- tetragonal PbTiO3 [P4mm, tetragonal]: r²SCAN (remark: doubtful) mean electron effective mass 1.02 electron masses
- Al2 C3 Zr5 [R-3m, rhombohedral]: GGA-PBEsol volume 16.2 Å³ per atom
- ordered In0.5Ga0.5AlSe3 [Pm, monoclinic], shear strain of +1.5% between the [001] and [010] directions: GGA-PBEsol mean distance to the nearest neighbour 2.399 Å, shortest distance from Se to its first shell of neighbours 2.327 Å, longest distance from Se to its first shell of neighbours 2.624 Å
- Ge2 Hf1 O8 Sn1 [Cm, monoclinic]: MACE-MPA-0 (machine-learned potential) (remark: without LO-TO splitting) highest zone-center phonon frequency 734 cm⁻¹
- ordered PbSe0.5Te0.5 [P4mm, tetragonal], uniaxial strain ε = +0.5% along [001]: r²SCAN energy relative to the unstrained cell 0.131 meV/atom, uniaxial stress, positive in tension 0.318 GPa
- In4PAs3 [P-43m]: MS2 volume 27.6 Å³ per atom
- O3 Sn1 Sr1 [P4/mbm, tetragonal]: PBE+rVV10L (remark: doubtful: it includes the strain energy of another functional's geometry) energy relative to the Pm-3m structure -30.50 meV/atom
- Li1 S6 Ti3 [P-3m1, trigonal]: PET-OMat-S (machine-learned potential) (remark: doubtful: it includes the strain energy of another functional's geometry) formation energy -1.34 eV per atom
- Ga2 Ge1 Te4 [R-3m, rhombohedral], uniaxial strain ε = -1.5% along [0001]: rev-vdW-DF2 density of states within about 0.2 eV of the Fermi level 0.442 states/eV per atom, energy relative to the unstrained cell 0.721 meV/atom
- Pd1 S1 [P63mc, hexagonal]: GGA-PBE volume 19.5 Å³ per atom [experimental value: Pd1 S1 (P42/m): volume 17.08 Å³/atom (diffraction)]
- ordered In0.5Al0.5P0.5As0.5 [Pmm2, orthorhombic]: MACE-MPA-0 (machine-learned potential) volume 24.8 Å³ per atom
- GaBP2 [P-4m2]: MACE-MPA-0 (machine-learned potential) (remark: without LO-TO splitting) highest zone-center phonon frequency 492 cm⁻¹